Simulation summary

PW91 predicts that BiRuO$_{3}$ (bismuth ruthenium oxide) in R3c (ε$_{biax}$ = +3% in the (0001) plane) has a density of states within about 0.2 eV of the Fermi level of 0.652 states/eV per atom. DFT-LDA predicts that cinnabar-type mercuric selenide (ε$_{biax}$ = +0.5% in the (0001) plane) has a calculated smallest direct gap of 0.620 eV. When unstrained HgSe (F-43m) is measured, the band gap is 0.0 eV (zero-gap material). SevenNet-l3i5 (machine-learned potential) predicts that WMoAl$_{10}$ intermetallic in P312 (ε$_{biax}$ = +1% in the (10$\bar{1}$0) plane) has a volume of 15.6 Å³/atom. PBE+D3(BJ) gives Ga4SeS3 in P3m1 (-1.6% biaxial strain in the (0001) plane) a lattice constant a of 3.576 Å, a lattice constant c of 15.66 Å, a density of 4.347 g/cm³, a mean distance to the nearest neighbour of 2.359 Å, a shortest distance from Ga to its first shell of neighbours of 2.336 Å and a longest distance from Ga to its first shell of neighbours of 2.446 Å. GGA-PBEsol predicts that Ti$_{2}$Ni$_{2}$AlSb (titanium nickel aluminum antimonide) in R3m (ε$_{biax}$ = -1.6% in the (0001) plane) has a calculated band gap of 0.44 eV. RPBE gives LuTaO$_{4}$ (lutetium orthotantalate) in P$\bar{4}$m2 a calculated band gap of 2.30 eV. GGA-PBEsol predicts that ScLaSi$_{2}$O$_{7}$ in C2 has a mean distance from the La site to its 6 nearest neighbours of 2.421 Å. GGA-PBEsol predicts that SnSrTi$_{2}$O$_{6}$ (tin strontium titanium oxide) in P4/mmm has a lowest optical phonon at the zone centre (negative if imaginary) of -159.5 cm⁻¹. PET-OMat-S (machine-learned potential) gives L12 Pd3Fe in Pm-3m (remark: without LO-TO splitting) a highest zone-center phonon of 207 cm-1. GGA-PBEsol predicts that smithsonite (zinc(II) carbonate) (under uniaxial strain of -2.4% in the [0001] direction) has an energy relative to the unstrained cell of 2.299 meV/atom and a uniaxial stress, positive in tension of -2.942 GPa. GGA-PBE gives Mg$_{6}$LuHf intermetallic in P$\bar{6}$m2 (remark: doubtful) a lowest optical phonon at the zone centre (negative if imaginary) of -293.3 cm⁻¹. AM05 predicts that Au$_{3}$Cd intermetallic in Pm$\bar{3}$m (under 3 GPa) has a lowest optical phonon at the zone centre (negative if imaginary) of 81.59 cm⁻¹. PBEsol+SOC predicts that HfZr$_{3}$O$_{8}$ (hafnium zirconium oxide) in P$\bar{4}$m2 (ε$_{biax}$ = -1.6% in the (001) plane) (remark: doubtful) has a hole mass (harmonic mean over directions) of 1.169 m_e. r²SCAN+rVV10 predicts that ZrSi$_{2}$ (zirconium disilicide) in I4/mmm (remark: doubtful: it includes the strain energy of another functional's geometry) has an energy relative to the Cmcm structure of 315.0 meV/atom. PET-MAD-S 1.6+D3(BJ) (machine-learned potential) gives HgGeSe$_{2}$ in Pmn2$_{1}$ (ε$_{biax}$ = +2.4% in the (001) plane) (remark: doubtful: it relaxed to a cell whose proportions differ from the given one's by over 8%) an energy relative to the unstrained cell of 4.703 meV/atom and a mean in-plane stress, positive in tension of 1.204 GPa. GGA-PBE predicts that spinel zinc thiochromite (under uniaxial strain of -1.5% in the [001] direction) has a magnetic moment of 0.86 μB/atom. Measurements on unstrained ZnCr2S4 (Fd-3m) find a saturation moment per atom of 0.8571 μB (single crystal, in a saturating field, 1.5 K, pulsed-field magnetisation). DFT-LDA predicts that WN in P63mc (-1% uniaxial strain along [0001]) has a density of states within about 0.4 eV of the Fermi level of 0.377 states/eV per atom. GGA-PBEsol predicts that InGa$_{5}$N$_{6}$ (indium gallium nitride) in P3m1 (ε$_{biax}$ = +3% in the (0001) plane) has a hole mass (harmonic mean over directions) of 0.504 m_e, an energy relative to the unstrained cell of 23.56 meV/atom and a mean in-plane stress, positive in tension of 10.04 GPa. DFT-LDA gives orthorhombic tridymite (silicon dioxide) in C222$_{1}$ a volume of 12.9 Å³/atom. When it is measured, the volume is 15.08 Å³/atom (diffraction). WC gives HgPb$_{2}$TeO$_{6}$ in Fm$\bar{3}$m (remark: doubtful: the gap is so narrow that the bands may be crossed or inverted) a calculated band gap of 0.03 eV. HSE gives matlockite (PbFCl) (ε$_{biax}$ = -1.5% in the (001) plane) a calculated smallest direct gap of 4.649 eV. Measurements on unstrained PbFCl (P4/nmm) find a band gap of 5.2 eV (single crystal, reflection spectroscopy). HSE06+D4 predicts that MgZnO$_{2}$ (magnesium zinc oxide) in P3m1 (ε$_{biax}$ = +0.8% in the (0001) plane) has a calculated smallest direct gap of 3.078 eV. In experiments on MgZnO2 (alloy, P63mc), the band gap is 4.5 eV (film). GGA-PBEsol gives Ta$_{2}$Cr$_{3}$NbC$_{6}$ (tantalum chromium niobium carbide) in Pmmm (under uniaxial strain of -0.75% in the [010] direction) a calculated band gap of 0.00 eV. GGA-PBEsol gives Au2CuSn in F-43m (at 1.5 GPa) a volume of 17.2 Å³/atom.